Calculated properties

Crystal  Space group  Case  Method  Remark  Result  measured
AlScN₂  #115  neutral point defect V_Sc, 32 atoms per supercell  DFT (PBEsol)  -  total spin magnetic moment of the cell 3 Bohr magnetons; largest single-site spin moment (m_max) 0.449 Bohr magnetons  -
AlInO₃(112̄0)  #161  thickness t = 10.4 Å  MACE-MPA-0+D3(BJ) (machine-learned potential)  -  E_surf 1.61 J m⁻²  -
ScKSTe(112̄0)  #160  thickness t = 8.1 Å  DFT (PBE)  -  conduction band minimum below the vacuum level 2.83 eV  -
MnSO4  Cmcm  -  CHGNet 0.3.0 (machine-learned potential)  -  mean atomic volume 12.6 A^3/atom  volume = 12.09 Å³/atom (diffraction)
MoN  P63/mmc  -  DFT (PBE)  -  enthalpy of formation -0.42 eV atom⁻¹  MoN (phase not stated): formation enthalpy = -17 kcal/mol, or -0.369 eV/atom
Cu₂AgPt(110)  #25  thickness t = 6.6 Å  DFT (PBEsol)  -  E_surf 1.41 J m⁻²  -
L12 NbZn3  Pm-3m  (111) surface, 9.1 Å film  DFT (r2SCAN)  -  work function Φ 4.26 eV  -
zinc thiogallate (ZnGa₂S₄)  #166  -  r2SCAN+D3(BJ)  -  CBM effective mass 0.22 m_0  -
CdMg₄S₅(100)  #119  thickness t = 4.0 Å  PET-OMAD-S+D3(BJ) (machine-learned potential)  -  E_surf 0.71 J m⁻²  -
alpha′-InAg₃(111)  #221  thickness t = 9.8 Å  r2SCAN+SOC  doubtful: it includes the strain energy of another functional's geometry  E_surf 0.75 J m⁻²  -
WC-type vanadium nitride(112̄0)  -  thickness t = 5.4 Å  MACE-MPA-0 (machine-learned potential)  -  E_surf 2.02 J m⁻²  -
Al₂Ga₅PAs₆  #8  point defect Sn_Al (site 2 of 2), 1 out of 6  PET-OMat-S (machine-learned potential)  -  substitutional energy 1.24 eV  -
In₂Sr  -  slab cut parallel to the (101̄0) plane, thickness of about 9 Å, with substitution of the outermost In by Bi  DFT (PBE)  -  calculated band gap E_g 0.00 eV  -
Zn2SeS  P3m1  (11-20) surface, 5.8 Å film  DFT (PBEsol)  -  calculated minimum vertical band gap 2.532 eV  -
Ge2SiN4  P21/m  -  DFT (PBEsol)  -  lattice parameter a 7.913 Å; b 3.035 Å; c 7.944 Å  -
alumina (Al₂O₃)  #148  (112̄0)-oriented surface, thickness t = 4.8 Å  DFT (r2SCAN)  -  calculated band gap E_g 4.18 eV  bulk Al2O3 (phase not stated): band gap = 8.7 eV
NbZrCN  #160  -  DFT (PBEsol)  -  lattice parameter a 3.185 Å; c 15.67 Å; ρ_calc 7.604 g/cm3; average nearest-neighbor distance 2.233 Å; separation of the closest pair of atoms 2.204 Å  -
NbTaLiAgO₆  #146  -  DFT (PBE)  -  lattice parameter a 5.431 Å; c 14.06 Å; ρ_calc 6.724 g/cm3; average nearest-neighbor distance 1.980 Å; average nearest-neighbor distance around Ag (CN = 3) 2.349 Å  -
ThSi2-type barium digermanide(110)  -  thickness t = 5.0 Å  DFT (PBE)  -  work function Φ 2.33 eV  -
KH₂N(100)  #138  thickness t = 12.4 Å  PBEsol+D3  -  IP 3.43 eV  -
CrMoSi₄  #12  -  r2SCAN+rVV10  -  calculated band gap E_g 0.00 eV  -
dizirconium silicide (Zr₂Si)  #140  (101)-oriented surface, thickness t = 4.1 Å  DFT (PBEsol)  -  average nearest-neighbor distance 2.683 Å; distance between the top and bottom atomic planes of the slab 2.580 Å; separation of the closest pair of atoms 2.571 Å  -
Zr2WMoS8  P3m1  neutral S vacancy (site 4 of 8), 36-atom cell  GFN1-xTB (tight binding)  doubtful: it relaxed to a cell whose proportions differ from the given one's by over 8%  DOS within ~0.4 eV of E_F 0.259 states/eV per atom  -
Ti₂SiGe  #47  neutral point defect Hᵢ, 32-atom supercell, referenced to the pure elements  DFT (r2SCAN)  doubtful: it includes the strain energy of another functional's geometry  formation enthalpy 0.83 eV  -